Calculated properties

## orthorhombic platinum silicide, +3% uniaxial strain along [001]
LDA results
volume per atom: 14.9 A^3/atom
experimental value: unstrained PtSi (Pnma): volume = 14.95 Å³/atom (diffraction)

## BiAgPCl (space group Pmn21)
r2SCAN+rVV10 results
volume per atom: 23.5 A^3/atom

## Cd3ZnTe2Se2 (space group Pm), -0.75% biaxial strain in the (001) plane
Stillinger-Weber (force field) results
volume per atom: 29.1 A^3/atom

## Mg3ZnO4 (space group P4/mmm)
LAK results
volume per atom: 9.5 A^3/atom

## Pd2LaSi2 (space group I4/mmm), -0.75% biaxial strain in the (001) plane
CHGNet 0.3.0 (machine-learned potential) results
volume per atom: 18.4 A^3/atom

## ZrWO5 (space group I4mm)
PBE results
volume per atom: 19.9 A^3/atom

## Sn2Mo (space group P6222)
PBEsol results
volume per atom: 19.2 A^3/atom

## AlB5N6 (space group Amm2)
rev-vdW-DF2 results
volume per atom: 9.8 A^3/atom

## Nb3TaCN3 (space group Pmm2), +1% uniaxial strain along [001]
PET-OMAD-S (machine-learned potential) results
volume per atom: 10.9 A^3/atom

## LuCo2SnGe (space group I4mm)
PBE results
volume per atom: 17.3 A^3/atom

## NbWTa (space group P3m1)
PBE results
volume per atom: 18.0 A^3/atom

## CdHgTe2 (space group P-4m2), +2% uniaxial strain along [100]
PBEsol results
volume per atom: 34.6 A^3/atom